DFT results

Measurements on CdS (cubic, F-43m) at ambient pressure find a band gap of 2.41 eV. We ran HSE on cubic cadmium sulphide (F-43m) (at 4 gigapascals) and found that its theoretical band gap is 2.00 eV. We ran HSE on AlSc2N3 (I4/mmm) and found that its theoretical band gap is 1.28 eV. When ZnS (2H, P63mc) at ambient pressure is measured, the band gap is 3.91 eV (2 K, gap at Gamma). When wurtzite zinc sulphide (at 5 gigapascals) is calculated with GW (G0W0 from PBE), the theoretical band gap is 3.71 eV. When cristobalite-type boron arsenate (I-4) (at 10 gigapascals) is calculated with HSE06+D3(BJ), the theoretical band gap is 6.51 eV. When GaBAs2 (R3m) is calculated with PBE0@PBE, the theoretical band gap is 1.70 eV. In experiments on unstrained BAs (cubic, F-43m), the band gap is 1.81 eV. We ran GGA-PBE on cubic boron arsenide ((001)-plane biaxial strain: +2.25%, cell clamped out of plane) and found that its theoretical band gap is 0.96 eV. When Al2PAs (I-42d) is calculated with LDA, the theoretical band gap is 1.33 eV. When TlNaO2 (R-3m) is calculated with PBE0@PBE, the theoretical band gap is 2.45 eV. We ran SCAN on CaC2 (I4/mmm) (at 5 GPa) and found that its theoretical band gap is 1.35 eV. When cubic K3Bi (Fm-3m) (at 1.5 GPa) is calculated with GW (G0W0 from PBEsol), the theoretical band gap is 1.05 eV. When Zn3CaO4 (P-43m) is calculated with HSE06@PBE, the theoretical band gap is 3.18 eV. Measurements on unstrained ZnO (wurtzite, P63mc) find a band gap of 3.38 eV. When wurtzite zinc oxide (P6_3mc) (under biaxial strain of +0.75% in the (0001) plane) is calculated with LDA, the theoretical band gap is 1.05 eV. When titanium nickel tin (TiNiSn) (F-43m) (in the unit cell of HfNiSn) is calculated with PBEsol0, the theoretical band gap is 1.23 eV. We ran GLLB-SC on GaAl2As3 (I-4m2) and found that its theoretical band gap is 2.19 eV. When La2O3 (P-3m1) at ambient pressure is measured, the band gap is 6.0 eV. When A-lanthana (at 5 gigapascals) is calculated with GGA-PBEsol, the theoretical band gap is 3.77 eV. When hafnium germanate (HfGeO4) (I4_1/a) is calculated with LDA, the theoretical band gap is 4.18 eV.